Simulation summary

Compound, Symmetry, Case, lab value, Theory, Remark, Result
ZnWO4, P2/c, "Se substituting for Zn, 1 in 4", -, vdW-DF-C09, doubtful, calculated widest band gap in the vicinity of the Fermi level 1.732 eV
SiSe2, P2_1/c, "Bi(Se) (site 2 of 4), site fraction 1/16", undoped SiSe2 (phase not stated): band gap = 2.4 eV, HISS, doubtful, calculated widest band gap in the vicinity of the Fermi level 1.362 eV
GaAl5P3As3, Pmm2, -, -, HSE06 hybrid DFT, -, calculated widest band gap in the vicinity of the Fermi level 2.022 eV; calculated E_LUMO − E_HOMO 2.022 eV
delafossite CuGaO2, R-3m, -, "band gap = 2.55 eV (powder, optical absorption)", HSE06 hybrid DFT, -, calculated widest band gap in the vicinity of the Fermi level 2.418 eV; calculated E_LUMO − E_HOMO 2.418 eV